{"formula": "Al₂As₂InN", "sg": "P3m1", "xc": "vdW-DF3-opt2", "G_Hill [GPa]": 37.35, "VRH Young's modulus [GPa]": 96.69, "second-order elastic constant C11 [GPa]": 135.0, "second-order elastic constant C12 [GPa]": 52.45, "second-order elastic constant C13 [GPa]": 42.96, "second-order elastic constant C33 [GPa]": 159.0}
{"formula": "cubic O₃W", "case": "+3.6% isotropic strain within the (111) plane", "xc": "r2SCAN", "strain-induced change in total energy [meV per atom]": 34.68, "mean in-plane stress σ∥ (positive = tensile) [GPa]": 11.18}
{"formula": "L12 HfPt₃", "xc": "HSE06", "mean atomic volume [Å^3/atom]": 15.9, "experiment": "HfPt3 (P63/mmc): volume 15.83 Å³/atom (diffraction)"}
{"formula": "Ag₂Se₂Sr", "sg": "I4/mmm", "xc": "N12", "G_Hill [GPa]": 18.55, "VRH Young's modulus [GPa]": 50.00, "energy relative to the P3̄m1 phase [meV per atom]": 56.24, "Poisson's ratio (Hill)": 0.348, "polycrystalline longitudinal sound velocity [km/s]": 3.446}